| compound | space group | system | experiment | method | remark | result |
|---|---|---|---|---|---|---|
| Ir1 Ru1 | P4/mmm, tetragonal | - | - | PBEsol | - | lowest zone-center optical phonon frequency (negative if imaginary) 157.7 1/cm |
| 3C-silicon carbide | - | (110) plane strained biaxially by +1.5% | unstrained SiC (F-43m): volume = 10.35 Å³/atom (diffraction) | Vashishta (force field) | - | average volume per atom 10.6 Å3/atom |
| Ag3 In4 Sn1 | Pm, monoclinic | uniaxial [001] strain of -1% | - | PBEsol | - | longest In–neighbour distance in the first coordination sphere 3.811 Å; mean ε<sub>trans</sub> 0.341 % |
| VTaGe4 | Pmc21 | - | - | PBEsol | - | near-Fermi-level density of states (DOS, window half-width ≈ 0.4 eV) 0.567 states/eV per atom |
| ordered Hg<sub>0.5</sub>Zn<sub>0.5</sub>S | R3m, rhombohedral | (11-20) plane strained biaxially by -1.6% | - | GLLB-SC | - | theoretical bandgap energy 1.34 eV |
| ordered Sn<sub>0.5</sub>Si<sub>1.5</sub>GeC | Cm, monoclinic | (001) plane strained biaxially by -0.5% | - | r2SCAN | - | average volume per atom 16.4 Å3/atom |
| ordered Sr<sub>0.5</sub>Ca<sub>0.5</sub>MnO<sub>3</sub> | Fm-3m, cubic | - | - | PBEsol | not the ground state | net magnetic moment μ 0.60 μ_B/atom |
| Cr1 Ge1 O6 Sr2 | Fm-3m, cubic | - | - | r2SCAN | - | net magnetic moment μ 0.20 μ_B/atom |
| Au1 Cu1 O2 | R-3m, rhombohedral | - | - | r2SCAN | - | average volume per atom 14.2 Å3/atom |
| germanium carbide | P6<sub>3</sub>/mmc, hexagonal | - | - | LDA | - | average volume per atom 15.5 Å3/atom |
| SiO2 | I4/mmm | +1.5% biaxial strain in the (001) plane | - | GLLB-SC | doubtful | directional harmonic mean hole mass ⟨1/m<sub>h</sub>*⟩⁻¹ 1.816 m0 |
| Ga2 Nb1 | P6/mmm, hexagonal | - | - | LDA | without LO-TO splitting | highest optical phonon frequency at Γ 225 1/cm |
| ZrSi7C8 | P3m1 | - | - | PBEsol | - | theoretical min. direct gap 0.642 eV |
| alpha-gallium | - | (100) plane strained biaxially by -0.5% | - | PBE | - | near-Fermi-level density of states (DOS, window half-width ≈ 0.2 eV) 0.230 states/eV per atom; avg. Fermi velocity v<sub>F</sub> 7.600 10⁵ m/s |
| Al1 Cs2 Cu1 I6 | P4/mmm, tetragonal | - | - | PBE | - | cell parameter a 5.732 Å; lattice constant c 11.92 Å; density ρ 4.737 g/cm^3; average nearest-neighbour interatomic distance 3.056 Å |
| Fe3 Pd4 Pt1 | I4/mmm, tetragonal | - | - | LDA | - | net magnetic moment μ 1.32 μ_B/atom |